First-principles data

Compound & Symmetry & Case & experiment & Functional & Remark & Result \\
\hline
IrSbFe2O6 & Cmc21 & - & - & r2SCAN & - & highest spin magnetic moment among all atomic sites 3.770 μ_B \\
ordered Sn$_{0.25}$Ge$_{0.75}$ & P3m1, No. 156 & +4.5% shear strain between [1-100] and [11-20] & - & HSEsol & doubtful: the step to a band edge, which was taken from another method's bands, may not hold here & theoretical band gap E$_g$ 0.00 eV \\
B2 NiMn & Pm-3m, No. 221 & -2% biaxial strain in the (001) plane & - & LDA & doubtful & energy difference ΔE with respect to the unstrained lattice 1.034 meV per atom \\
AsGaSe$_2$Te & R3m, No. 160 & - & - & r2SCAN+rVV10 & - & V/N 24.4 Å³/atom \\
Li$_6$NBr$_3$ & I4/m, No. 87 & - & - & r2SCAN & - & electron band mass 0.36 m_0 \\
RuAl$_2$ & I4/mmm, No. 139 & at 8 GPa & - & PBEsol & - & softest optical mode frequency at q = 0 (negative if unstable) 281.0 1/cm \\
PbSnBr4 & - & sheet & - & PBE & - & unit-cell edge length a 4.432 angstrom; b-axis lattice constant 7.675 angstrom; mean nearest-neighbour distance 3.039 angstrom; vertical distance between the top and bottom atoms 3.349 angstrom \\
NiAs-type BaO & P63/mmc & +0.5% biaxial strain in the (0001) plane & - & r2SCAN & - & energy difference ΔE with respect to the unstrained lattice 0.528 meV per atom; mean in-plane normal stress in the tension-positive convention 0.817 GPa \\
CeZn5 & P6/mmm & - & - & PBE & - & highest spin magnetic moment among all atomic sites 1.019 μ_B \\
Ba$_3$LaBi$_2$ & Immm, No. 71 & - & - & r2SCAN & - & density of states N(E) averaged over approximately E$_F$ ± 0.2 eV 0.835 states/eV per atom \\
MoN & P6$_3$/mmc, No. 194 & - & MoN (P63mc): volume 10.01 Å³/atom (diffraction) & r2SCAN & - & V/N 10.0 Å³/atom \\
HfSn$_2$SiO$_8$ & Cmmm, No. 65 & - & - & PBEsol & - & hole effective mass m$_h$* harmonically averaged over directions 1.763 m_0; Hill shear modulus 110.6 GPa; aggregate Young's modulus Y (VRH) 284.1 GPa; ν$_{VRH}$ 0.284; longitudinal wave speed c$_L$ in a polycrystal 7.162 km s⁻¹ \\
Pd$_3$AuBiSn & P3m1, No. 156 & - & - & MACE-MPA-0 (machine-learned potential) & - & softest optical mode frequency at q = 0 (negative if unstable) 40.41 1/cm \\
NaAuCl$_2$ & Amm2, No. 38 & - & - & PBEsol & - & unit-cell edge length a 3.851 angstrom; b-axis lattice constant 3.623 angstrom; c-axis length 12.30 angstrom; density 5.628 g/cm³; mean nearest-neighbour distance 2.646 angstrom; minimum first-shell distance around Na 2.732 angstrom \\
GaAlS$_3$ & Imma, No. 74 & - & - & PBE & - & density of states N(E) averaged over approximately E$_F$ ± 0.2 eV 0.108 states/eV per atom \\
CoNi$_4$Si$_{10}$ & R-3m, No. 166 & +2% uniaxial strain along [0001], other dimensions held & - & LDA & - & density of states N(E) averaged over approximately E$_F$ ± 0.4 eV 0.231 states/eV per atom; energy difference ΔE with respect to the unstrained lattice 4.742 meV per atom; uniaxial stress (+ tensile, − compressive) 5.737 GPa \\